Simulation summary

| Crystal | Space group | Theory | Remark | Theoretical band-gap energy [eV] | experiment |
|---|---|---|---|---|---|
| Ca₂Al₂SiO₆(OH)₂ | I4̄2m | HSE06 | - | 6.45 | - |
| Li₃Nd₃Sb₄ | I4̄3d | r2SCAN+rVV10 | 4f levels left out | 0.36 | - |
| Ba₃ScInN₄ | P1̄ | r2SCAN | - | 0.00 | - |
| beryllia | Fdd2 | DD-r2SCANH | - | 9.14 | BeO (wurtzite, P63mc): band gap 10.6 eV |